DFT results

NiS in Fm-3m | DFT-LDA | elastic constant C33: 214.9 GPa | elastic constant C44: 91.63 GPa | polycrystalline Poisson's ratio ν (Hill average): 0.348 | isotropic aggregate V_P: 6.319 km s⁻¹ | transverse acoustic velocity v_T in polycrystalline form: 3.048 km s⁻¹ | Debye temperature Θ_D from the average sound velocity: 443.3 K; vs observed: NiS (P63/mmc): Debye temperature 373 K (calorimetric, low-temperature heat capacity)
Ge3C in P63mc | GFN1-xTB (tight binding) | elastic constant C33: 205.5 GPa | elastic constant C44: 35.59 GPa | polycrystalline Poisson's ratio ν (Hill average): 0.350 | empirically predicted hardness H_V: 4.777 GPa | isotropic aggregate V_P: 5.168 km s⁻¹ | transverse acoustic velocity v_T in polycrystalline form: 2.481 km s⁻¹
ordered CuIn0.5Ga0.5O2 in P-3m1 | DFT (PBEsol) | elastic constant C33: 413.7 GPa | elastic constant C44: 22.59 GPa
barium hafnium oxide (Ba2HfO4) in I4/mmm, under 4 GPa | DFT (PBE) | elastic constant C33: 222.1 GPa | elastic constant C44: 45.41 GPa
HfSSe in R3m | r2SCAN+rVV10 | elastic constant C33: 35.70 GPa | elastic constant C44: 6.99 GPa | polycrystalline Poisson's ratio ν (Hill average): 0.272
YHF2 in P4/mmm | DFT (PBE) | elastic constant C33: 95.26 GPa | elastic constant C44: 7.97 GPa | polycrystalline Poisson's ratio ν (Hill average): 0.310
scandium yttrium aluminum oxide (ScY2AlO6) in P-6m2, at the lattice parameters of ScIn2AlO6 | DFT (PBE) | elastic constant C33: 280.6 GPa | elastic constant C44: 92.16 GPa | polycrystalline Poisson's ratio ν (Hill average): 0.326 | isotropic aggregate V_P: 8.031 km s⁻¹ | transverse acoustic velocity v_T in polycrystalline form: 4.080 km s⁻¹ | Debye temperature Θ_D from the average sound velocity: 590.8 K
gallium aluminum oxide (GaAlO3) in R32, at the lattice parameters of InAlO3 | DFT (r2SCAN) | elastic constant C33: 289.2 GPa | elastic constant C44: 43.57 GPa | polycrystalline Poisson's ratio ν (Hill average): 0.275 | isotropic aggregate V_P: 6.709 km s⁻¹ | transverse acoustic velocity v_T in polycrystalline form: 3.740 km s⁻¹ | Debye temperature Θ_D from the average sound velocity: 565.4 K
Ti2SSe3 in P3m1 | PBE+D3(BJ) | elastic constant C33: 56.60 GPa | elastic constant C44: 21.22 GPa
Pb2CGe in P-4m2 | DFT (PBE) | elastic constant C33: 59.16 GPa | elastic constant C44: 25.79 GPa
titanium aluminum nitride (TiAlN2) in P3m1 | DFT (PBEsol) | elastic constant C33: 311.0 GPa | elastic constant C44: 78.35 GPa
Bi2O2BrI in P4mm | PBE+D3(BJ) | elastic constant C33: 28.98 GPa | elastic constant C44: 16.87 GPa | polycrystalline Poisson's ratio ν (Hill average): 0.240
ZnHgTe2 in P3m1 | DFT (r2SCAN) | elastic constant C33: 88.00 GPa | elastic constant C44: 15.32 GPa | polycrystalline Poisson's ratio ν (Hill average): 0.318 | isotropic aggregate V_P: 3.148 km s⁻¹ | transverse acoustic velocity v_T in polycrystalline form: 1.625 km s⁻¹ | Debye temperature Θ_D from the average sound velocity: 170.9 K
Sc3C2F in P-3m1 | DFT (PBEsol) | elastic constant C33: 182.2 GPa | elastic constant C44: 42.11 GPa | polycrystalline Poisson's ratio ν (Hill average): 0.267 | isotropic aggregate V_P: 7.314 km s⁻¹ | transverse acoustic velocity v_T in polycrystalline form: 4.125 km s⁻¹ | Debye temperature Θ_D from the average sound velocity: 582.6 K
Ga2TeSe in P3m1 | PBEsol+D3 | elastic constant C33: 33.92 GPa | elastic constant C44: 11.83 GPa
ilmenite-type SnMgO3 | DFT (r2SCAN) | elastic constant C33: 247.1 GPa | elastic constant C44: 76.54 GPa | polycrystalline Poisson's ratio ν (Hill average): 0.275 | isotropic aggregate V_P: 6.970 km s⁻¹ | transverse acoustic velocity v_T in polycrystalline form: 3.882 km s⁻¹ | Debye temperature Θ_D from the average sound velocity: 573.8 K
2H-AlN | DFT (PBEsol) | elastic constant C33: 353.3 GPa | elastic constant C44: 109.4 GPa; vs observed: C33 395 GPa (wurtzite), C44 118 GPa
scandium indium oxide (ScInO3) in R3c | DFT (PBEsol) | elastic constant C33: 228.5 GPa | elastic constant C44: 71.12 GPa | polycrystalline Poisson's ratio ν (Hill average): 0.323 | isotropic aggregate V_P: 6.895 km s⁻¹ | transverse acoustic velocity v_T in polycrystalline form: 3.526 km s⁻¹ | Debye temperature Θ_D from the average sound velocity: 510.9 K
calcium cadmium antimonide (CaCd2Sb2) in P-3m1 | DFT (r2SCAN) | elastic constant C33: 72.27 GPa | elastic constant C44: 16.00 GPa | polycrystalline Poisson's ratio ν (Hill average): 0.289 | isotropic aggregate V_P: 3.566 km s⁻¹ | transverse acoustic velocity v_T in polycrystalline form: 1.942 km s⁻¹ | Debye temperature Θ_D from the average sound velocity: 209.9 K
Sr2NF in R-3m | DFT (PBE) | elastic constant C33: 84.15 GPa | elastic constant C44: 24.11 GPa | polycrystalline Poisson's ratio ν (Hill average): 0.251 | isotropic aggregate V_P: 4.688 km s⁻¹ | transverse acoustic velocity v_T in polycrystalline form: 2.704 km s⁻¹ | Debye temperature Θ_D from the average sound velocity: 332.2 K
intermetallic Be5Hf in P6/mmm | DFT (PBE) | elastic constant C33: 279.6 GPa | elastic constant C44: 162.0 GPa | polycrystalline Poisson's ratio ν (Hill average): 0.158 | isotropic aggregate V_P: 6.868 km s⁻¹ | transverse acoustic velocity v_T in polycrystalline form: 4.377 km s⁻¹ | Debye temperature Θ_D from the average sound velocity: 661.4 K
cadmium iodide (CdI2) in R-3m | PBE+D3(BJ) | elastic constant C33: 22.01 GPa | elastic constant C44: 5.96 GPa | polycrystalline Poisson's ratio ν (Hill average): 0.279; vs observed: CdI2 (CdI2 type, P-3m1): Poisson's ratio 0.305 (298 K, Hill average from single-crystal constants, Brillouin scattering)
Sc3BN4 in I4/mmm | DFT (PBE) | elastic constant C33: 587.0 GPa | elastic constant C44: 115.1 GPa | polycrystalline Poisson's ratio ν (Hill average): 0.228 | isotropic aggregate V_P: 9.043 km s⁻¹ | transverse acoustic velocity v_T in polycrystalline form: 5.371 km s⁻¹ | Debye temperature Θ_D from the average sound velocity: 805.0 K
wurtzite ZnTe | PBEsol+D3 | elastic constant C33: 101.1 GPa | elastic constant C44: 17.27 GPa
ordered Ga0.25In0.25Al0.5N in P4/mmm | DFT (PBEsol) | elastic constant C33: 348.3 GPa | elastic constant C44: 192.9 GPa | polycrystalline Poisson's ratio ν (Hill average): 0.226 | isotropic aggregate V_P: 8.213 km s⁻¹ | transverse acoustic velocity v_T in polycrystalline form: 4.888 km s⁻¹ | Debye temperature Θ_D from the average sound velocity: 751.4 K
Ga2NP in P3m1 | DFT (PBE) | elastic constant C33: 234.3 GPa | elastic constant C44: 50.84 GPa | polycrystalline Poisson's ratio ν (Hill average): 0.272 | empirically predicted hardness H_V: 8.172 GPa | isotropic aggregate V_P: 6.034 km s⁻¹ | transverse acoustic velocity v_T in polycrystalline form: 3.377 km s⁻¹
BN in P-6m2 | DFT-LDA | elastic constant C33: 33.17 GPa | elastic constant C44: 6.69 GPa | polycrystalline Poisson's ratio ν (Hill average): 0.223; vs observed: BN (cubic, F-43m): Poisson's ratio 0.15
stishovite (SiO2) | DFT (PBE) | elastic constant C33: 691.3 GPa | elastic constant C44: 229.0 GPa | polycrystalline Poisson's ratio ν (Hill average): 0.201 | isotropic aggregate V_P: 11.42 km s⁻¹ | transverse acoustic velocity v_T in polycrystalline form: 6.984 km s⁻¹ | Debye temperature Θ_D from the average sound velocity: 1146 K; vs observed: C33 776 GPa (stishovite (rutile structure), 298 K), C44 252 GPa (stishovite (rutile structure), 298 K), Poisson's ratio 0.217 (single crystal, Hill average of measured single-crystal constants), longitudinal speed of sound 11.7 km/s (stishovite, 298 K, isotropic average from elastic moduli), transverse speed of sound 7.16 km/s (stishovite, 300 K), Debye temperature 1183 K (single crystal, from elastic constants, mean sound speed from measured single-crystal elastic constants)
barium calcium silicide (BaCa4Si3) in P4/mmm | DFT (PBE) | elastic constant C33: 76.92 GPa | elastic constant C44: 24.22 GPa | polycrystalline Poisson's ratio ν (Hill average): 0.231 | isotropic aggregate V_P: 5.133 km s⁻¹ | transverse acoustic velocity v_T in polycrystalline form: 3.037 km s⁻¹ | Debye temperature Θ_D from the average sound velocity: 321.6 K
CdI2-type HfSe2 | PBE+D3(BJ) | elastic constant C33: 46.46 GPa | elastic constant C44: 14.43 GPa | polycrystalline Poisson's ratio ν (Hill average): 0.204
LuInGa2O6 in P-3m1 | DFT (PBE) | elastic constant C33: 242.9 GPa | elastic constant C44: 94.36 GPa | polycrystalline Poisson's ratio ν (Hill average): 0.307 | isotropic aggregate V_P: 6.106 km s⁻¹ | transverse acoustic velocity v_T in polycrystalline form: 3.224 km s⁻¹ | Debye temperature Θ_D from the average sound velocity: 465.2 K
ZrSSe in P3m1 | DFT-LDA | elastic constant C33: 48.67 GPa | elastic constant C44: 13.26 GPa